{"compound": "rhombohedral BST50", "space_group": "R3m", "method": "PBEsol", "lattice parameter a [Å]": 5.568, "cell parameter along the c axis [Å]": 13.67, "density ρ [g cm⁻³]": 5.654, "mean NN distance [Å]": 2.057}
{"compound": "tetragonal Co3FePt4", "space_group": "P-4m2", "system": "ε_biax = -0.75% in the (001) plane", "method": "PBEsol", "lattice parameter a [Å]": 3.713, "cell parameter along the c axis [Å]": 7.508, "density ρ [g cm⁻³]": 16.25, "mean NN distance [Å]": 2.569, "smallest first-neighbour distance of cobalt [Å]": 2.542, "longest Co bond length in the first coordination shell [Å]": 2.714}
{"compound": "hexagonal TaZn2", "space_group": "P63/mmc", "system": "ε_biax = +2% in the (0001) plane", "experimental value": "unstrained TaZn2 (MgZn2 type (C14), P63/mmc): a = 5.07, c = 8.21 Å", "method": "PBE", "lattice parameter a [Å]": 5.161, "cell parameter along the c axis [Å]": 8.006, "density ρ [g cm⁻³]": 11.21, "mean NN distance [Å]": 2.621, "smallest first-neighbour distance of tantalum [Å]": 2.887, "longest Ta bond length in the first coordination shell [Å]": 3.182}
{"compound": "orthorhombic silica", "space_group": "Fddd", "system": "ε_biax = +1% in the (001) plane", "experimental value": "unstrained SiO2 (phase not stated): density 2.65 g/cm³ (crystalline)", "method": "PBEsol", "lattice parameter a [Å]": 4.786, "unit-cell edge length b [Å]": 9.578, "cell parameter along the c axis [Å]": 14.63, "density ρ [g cm⁻³]": 2.381, "mean NN distance [Å]": 1.619, "smallest first-neighbour distance of silicon [Å]": 1.614}
{"compound": "orthorhombic C4TiVZr2", "space_group": "Pmmm", "system": "+3% uniaxial deformation along [100]", "method": "PBE", "lattice parameter a [Å]": 3.289, "unit-cell edge length b [Å]": 4.458, "cell parameter along the c axis [Å]": 6.345, "density ρ [g cm⁻³]": 5.878, "mean NN distance [Å]": 2.229, "smallest first-neighbour distance of carbon [Å]": 2.229}
{"compound": "monoclinic FeLiO8S2", "space_group": "C2/m", "system": "ε_biax = +1.5% in the (100) plane", "method": "PBEsol", "lattice parameter a [Å]": 7.909, "unit-cell edge length b [Å]": 5.285, "cell parameter along the c axis [Å]": 6.798, "density ρ [g cm⁻³]": 2.988, "mean NN distance [Å]": 1.557, "smallest first-neighbour distance of sulfur [Å]": 1.449}
{"compound": "monoclinic AuCuMn2Sb2", "space_group": "Cm", "system": "+1% uniaxial deformation along [001]", "method": "PBE", "lattice parameter a [Å]": 7.640, "unit-cell edge length b [Å]": 4.419, "cell parameter along the c axis [Å]": 7.751, "density ρ [g cm⁻³]": 8.248, "mean NN distance [Å]": 2.662, "smallest first-neighbour distance of manganese [Å]": 2.637}
{"compound": "orthorhombic O2PdZn", "space_group": "Pmna", "system": "ε_biax = -2% in the (010) plane", "method": "PBE", "lattice parameter a [Å]": 5.267, "unit-cell edge length b [Å]": 4.425, "cell parameter along the c axis [Å]": 4.274, "density ρ [g cm⁻³]": 6.794, "mean NN distance [Å]": 2.023, "smallest first-neighbour distance of zinc [Å]": 2.028}
{"compound": "chalcopyrite CuInSe2", "space_group": "I-42d", "system": "+3% uniaxial strain along [110]", "experimental value": "unstrained CuInSe2 (chalcopyrite, I-42d): a = 5.785, c = 11.57 Å (298 K), density 5.77 g/cm³", "method": "PBE", "lattice parameter a [Å]": 5.961, "cell parameter along the c axis [Å]": 11.58, "density ρ [g cm⁻³]": 5.433, "mean NN distance [Å]": 2.503, "smallest first-neighbour distance of copper [Å]": 2.453, "longest Cu bond length in the first coordination shell [Å]": 2.467}
{"compound": "tetragonal CuLaNdO4", "space_group": "I4mm", "method": "PBEsol", "lattice parameter a [Å]": 3.928, "cell parameter along the c axis [Å]": 12.07, "density ρ [g cm⁻³]": 7.321, "mean NN distance [Å]": 2.162}
{"compound": "Sr2MgWO6", "space_group": "I4/m", "system": "+2% biaxial strain in the (001) plane", "experimental value": "unstrained Sr2MgWO6 (I4/m): a = 5.588, c = 7.945 Å (295 K, powder diffraction)", "method": "PBE", "lattice parameter a [Å]": 5.733, "cell parameter along the c axis [Å]": 7.933, "density ρ [g cm⁻³]": 6.107, "mean NN distance [Å]": 2.088, "smallest first-neighbour distance of tungsten [Å]": 1.925, "longest W bond length in the first coordination shell [Å]": 1.948}
{"compound": "CsCl-type RuSc", "system": "under 16 GPa", "experimental value": "RuSc (B2, Pm-3m) at ambient pressure: density 7.4 g/cm³; RuSc (Pm-3m) at ambient pressure: a = 3.203 Å (diffraction)", "method": "PBEsol", "lattice parameter a [Å]": 3.080, "density ρ [g cm⁻³]": 8.300, "mean NN distance [Å]": 2.667, "smallest first-neighbour distance of ruthenium [Å]": 2.667, "longest Ru bond length in the first coordination shell [Å]": 2.667, "change in cell volume [%]": -8.200}
{"compound": "Li2NbBiO6", "space_group": "R-3", "method": "PBE", "lattice parameter a [Å]": 5.266, "cell parameter along the c axis [Å]": 14.46, "density ρ [g cm⁻³]": 5.907, "mean NN distance [Å]": 1.986}
{"compound": "monoclinic CuZr2", "space_group": "C2/m", "system": "ε_biax = -3.6% in the (010) plane", "method": "PBEsol", "lattice parameter a [Å]": 10.09, "unit-cell edge length b [Å]": 3.359, "cell parameter along the c axis [Å]": 7.800, "density ρ [g cm⁻³]": 7.437, "mean NN distance [Å]": 2.598, "smallest first-neighbour distance of copper [Å]": 2.436}
{"compound": "TiAl3-type Ga3Ta", "system": "ε_biax = -1% in the (001) plane", "experimental value": "unstrained Ga3Ta (I4/mmm): a = 3.79, c = 8.94 Å (diffraction)", "method": "PBEsol", "lattice parameter a [Å]": 3.754, "cell parameter along the c axis [Å]": 8.701, "density ρ [g cm⁻³]": 10.56, "mean NN distance [Å]": 2.655, "smallest first-neighbour distance of gallium [Å]": 2.655, "longest Ga bond length in the first coordination shell [Å]": 2.873}
{"compound": "hexagonal SeTeW", "space_group": "P63mc", "system": "ε_biax = +0.75% in the (0001) plane", "method": "PBE+D3(BJ)", "lattice parameter a [Å]": 3.413, "cell parameter along the c axis [Å]": 13.20, "density ρ [g cm⁻³]": 9.742, "mean NN distance [Å]": 2.607, "smallest first-neighbour distance of tungsten [Å]": 2.551, "longest W bond length in the first coordination shell [Å]": 2.720}
{"compound": "CuCdInO3", "space_group": "P3m1", "method": "r²SCAN", "lattice parameter a [Å]": 3.304, "cell parameter along the c axis [Å]": 7.833, "density ρ [g cm⁻³]": 7.599, "mean NN distance [Å]": 2.202, "smallest first-neighbour distance of oxygen [Å]": 2.135, "longest O bond length in the first coordination shell [Å]": 2.489}
{"compound": "Mo4S3Se2Te3", "space_group": "Pm", "system": "+1% biaxial strain in the (001) plane", "method": "PBE+D3(BJ)", "lattice parameter a [Å]": 5.741, "unit-cell edge length b [Å]": 3.342, "cell parameter along the c axis [Å]": 13.01, "density ρ [g cm⁻³]": 6.799, "mean NN distance [Å]": 2.499, "smallest first-neighbour distance of sulfur [Å]": 2.389}
{"compound": "orthorhombic CoPW", "space_group": "Pnma", "method": "PBE", "lattice parameter a [Å]": 5.790, "unit-cell edge length b [Å]": 3.759, "cell parameter along the c axis [Å]": 6.754, "density ρ [g cm⁻³]": 12.37, "mean NN distance [Å]": 2.256, "smallest first-neighbour distance of cobalt [Å]": 2.192}
{"compound": "Sr2Pb2ZrSnTi2O12", "space_group": "I4mm", "method": "PBEsol", "lattice parameter a [Å]": 5.651, "cell parameter along the c axis [Å]": 16.28, "density ρ [g cm⁻³]": 6.947, "mean NN distance [Å]": 2.093, "smallest first-neighbour distance of titanium [Å]": 1.811, "longest Ti bond length in the first coordination shell [Å]": 2.060}
{"compound": "WNiP8", "space_group": "P-31c", "method": "PBE", "lattice parameter a [Å]": 6.245, "cell parameter along the c axis [Å]": 8.783}
{"compound": "rhombohedral Mg3O5Zn2", "space_group": "R-3m", "method": "PBE", "lattice parameter a [Å]": 3.035, "cell parameter along the c axis [Å]": 37.00, "density ρ [g cm⁻³]": 4.790, "mean NN distance [Å]": 2.132}
{"compound": "Pt2Mo-type Ni2V", "space_group": "Immm", "system": "ε_biax = -1.5% in the (100) plane", "experimental value": "Ni2V (Immm): a = 2.559, b = 3.549, c = 7.641 Å (diffraction, on the paper's own axes)", "method": "r²SCAN", "lattice parameter a [Å]": 2.546, "unit-cell edge length b [Å]": 3.480, "cell parameter along the c axis [Å]": 7.429, "density ρ [g cm⁻³]": 8.493, "mean NN distance [Å]": 2.465, "smallest first-neighbour distance of vanadium [Å]": 2.465}
{"compound": "MgDy2Mn2", "space_group": "P4/mbm", "method": "PBE", "lattice parameter a [Å]": 7.590, "cell parameter along the c axis [Å]": 3.864}